Simulation summary

formula, space group, case, theory, remark, result, lab value
rhombohedral perovskite KNbO3, -, "W dopant on a Nb site, 1/7 substitution", rSCAN, doubtful: it includes the strain energy of another functional's geometry, substitution energy E_sub 1.76 eV, -
(110)-oriented chalcopyrite CdSnAs2 surface, I-42d, 6.5 Å slab, PBEsol+D3(BJ), -, electron affinity 4.66 eV, CdSnAs2 (I-42d): electron affinity = 4.9 eV
Sn2SSe3, Cm, -, HSE06@PBE, -, calculated minimum direct energy gap 1.633 eV, -
Ag3AuIn4N4I4, C2, -, PBE, -, E_form 0.20 eV/atom, -
CdZnS2, P3m1, "(11-20) surface, 3.9 Å film", HSE06@PBE, -, calculated bandgap 3.73 eV, -
Li3Cl2I, I4/mmm, -, PBEsol+D3(BJ), -, "second-order elastic constant C44 13.39 GPa; νH 0.258; speed of sound (longitudinal, polycrystalline) 4.178 km s⁻¹; transverse acoustic velocity vT in polycrystalline form 2.384 km s⁻¹; Debye temperature ΘD from the average sound velocity 296.3 K", -
WTe2, Pmn2_1, "2D form, 1-layer", LDA, "doubtful: the average over energy may be far from the value at the Fermi level itself, and can even change the other way", electronic density of states near the Fermi level (within about 0.2 eV) 0.175 states/eV per atom, -
Sr2ZrTiO6, I4/m, "(100) surface, 8.4 Å film", PET-OMAD-S (machine-learned potential), -, γ_surf 1.12 J/m^2, -
TiS3, -, 2D form, PBE, -, electron affinity 5.09 eV, -
(111)-oriented vacancy-ordered double perovskite Cs2TeCl6 surface, -, 6.2 Å slab, r2SCAN, -, calculated bandgap 3.11 eV, "bulk Cs2TeCl6 (Fm-3m): optical gap = 3.15 eV (powder, 300 K, UV-vis absorption)"
GeSiO4, C222_1, -, PBEsol, -, volume 14.5 Å^3/atom, -
(001)-oriented HfOS surface, P2_13, 8.4 Å slab, PBEsol, -, calculated bandgap 2.12 eV, -